{"compound": "NTi", "method": "r2SCAN", "volume per atom [Å³/atom]": 9.5, "measured": "volume 9.51 Å³/atom (diffraction)"}
{"compound": "HfN₄Nb₂V", "space_group": "P2/m", "method": "SevenNet-0 (machine-learned potential)", "volume per atom [Å³/atom]": 10.7}
{"compound": "half-Heusler TaFeSb", "space_group": "F-43m", "system": "-0.5% biaxial strain in the (001) plane", "method": "WC", "volume per atom [Å³/atom]": 17.0}
{"compound": "Zn7SeSTe5", "space_group": "Cm", "method": "PET-MAD-S 1.6 (machine-learned potential)", "volume per atom [Å³/atom]": 26.2}
{"compound": "AsGa₃P₂", "space_group": "P-4m2", "method": "GFN1-xTB (tight binding)", "volume per atom [Å³/atom]": 23.0}
{"compound": "ordered Sc₀.₈In₀.₂N", "space_group": "R-3m", "method": "PBE", "volume per atom [Å³/atom]": 11.8}
{"compound": "Cu₂MgSe₂", "space_group": "P-4m2", "method": "PET-OMAD-S (machine-learned potential)", "volume per atom [Å³/atom]": 19.0}
{"compound": "As₂In₄NP", "space_group": "Cm", "system": "+0.8% biaxial strain in the (001) plane", "method": "PET-OMAD-S (machine-learned potential)", "volume per atom [Å³/atom]": 24.1}
{"compound": "ordered AlP₀.₅As₀.₅", "space_group": "P3m1", "method": "r2SCAN", "volume per atom [Å³/atom]": 21.7}
{"compound": "Fe₃InO₆", "space_group": "R3", "system": "+3% biaxial strain in the (0001) plane", "method": "PET-OMat-S (machine-learned potential)", "volume per atom [Å³/atom]": 11.6}
{"compound": "KLaO₆Sn₂", "space_group": "P4/mmm", "system": "at 5 GPa", "method": "r2SCAN", "volume per atom [Å³/atom]": 13.1}
{"compound": "B2 AuLi", "method": "r2SCAN", "remark": "doubtful", "volume per atom [Å³/atom]": 14.6}
{"compound": "Al₃Ni", "space_group": "R-3m", "method": "PBEsol", "volume per atom [Å³/atom]": 14.2}
{"compound": "ordered Sn₀.₅Ge₀.₅Se", "space_group": "P4/mmm", "method": "PBE", "volume per atom [Å³/atom]": 25.6}
{"compound": "GeO2", "space_group": "Fm-3m", "method": "PBEsol", "volume per atom [Å³/atom]": 9.1, "measured": "GeO2 (P42/mnm): volume 9.20 Å³/atom (diffraction)"}
{"compound": "CoO₂Zn", "space_group": "P3m1", "system": "-0.75% biaxial strain in the (0001) plane", "method": "PET-OMat-S (machine-learned potential)", "remark": "not the ground state", "volume per atom [Å³/atom]": 12.3}
{"compound": "CGe₂O₂", "space_group": "I-4m2", "system": "-1% biaxial strain in the (001) plane", "method": "LDA", "volume per atom [Å³/atom]": 11.3}
{"compound": "In3GaN4", "space_group": "P3m1", "method": "GFN1-xTB (tight binding)", "volume per atom [Å³/atom]": 16.1}
{"compound": "TaPbSe2", "space_group": "P-6m2", "system": "-3% uniaxial strain along [11-20]", "method": "SevenNet-l3i5 (machine-learned potential)", "volume per atom [Å³/atom]": 24.3, "measured": "unstrained TaPbSe2 (P-6m2): volume 23.96 Å³/atom (diffraction)"}
{"compound": "Fe", "space_group": "Fm-3m", "method": "PET-OMat-S (machine-learned potential)", "volume per atom [Å³/atom]": 10.3, "measured": "volume 11.58 Å³/atom (diffraction)"}
{"compound": "GaSb", "system": "-3% biaxial strain in the (111) plane", "method": "PBE", "volume per atom [Å³/atom]": 28.6}
{"compound": "ordered Mg₀.₅Zn₀.₅Te", "space_group": "P3m1", "system": "+1.2% biaxial strain in the (0001) plane", "method": "CHGNet 0.3.0 (machine-learned potential)", "volume per atom [Å³/atom]": 32.2}
{"compound": "CSi₃", "space_group": "P3m1", "system": "-1.2% biaxial strain in the (0001) plane", "method": "MACE-MPA-0 (machine-learned potential)", "remark": "doubtful: it relaxed to a cell whose proportions differ from the given one's by over 8%", "volume per atom [Å³/atom]": 14.4}
{"compound": "rock-salt NZr", "space_group": "Fm-3m", "method": "r2SCAN", "volume per atom [Å³/atom]": 12.0, "measured": "volume 11.99 Å³/atom (diffraction)"}
{"compound": "Bi₂Ni₃Sn₂", "space_group": "Cm", "system": "-3% biaxial strain in the (010) plane", "method": "LDA", "volume per atom [Å³/atom]": 17.9}
{"compound": "In3GaP2As2", "space_group": "Pmm2", "method": "LDA", "volume per atom [Å³/atom]": 24.8}
{"compound": "ordered NaBr₀.₇₅Cl₀.₂₅", "space_group": "Pm-3m", "system": "at 0.5 GPa", "method": "BLYP", "volume per atom [Å³/atom]": 27.1}
{"compound": "GaVS4", "space_group": "Cmmm", "method": "SevenNet-l3i5 (machine-learned potential)", "remark": "doubtful: it relaxed to a cell whose proportions differ from the given one's by over 8%", "volume per atom [Å³/atom]": 20.2}
{"compound": "AgCo", "space_group": "P-6m2", "system": "-3.6% uniaxial strain along [11-20]", "method": "LDA", "volume per atom [Å³/atom]": 13.1}
{"compound": "Si", "method": "CHGNet 0.3.0 (machine-learned potential)", "volume per atom [Å³/atom]": 20.4, "measured": "volume 20.02 Å³/atom (diffraction)"}
{"compound": "LiAlPb2O6", "space_group": "Pmm2", "method": "SevenNet-0 (machine-learned potential)", "volume per atom [Å³/atom]": 14.0}
{"compound": "Cu₇GeO₈", "space_group": "Cm", "method": "rev-vdW-DF2", "volume per atom [Å³/atom]": 11.1}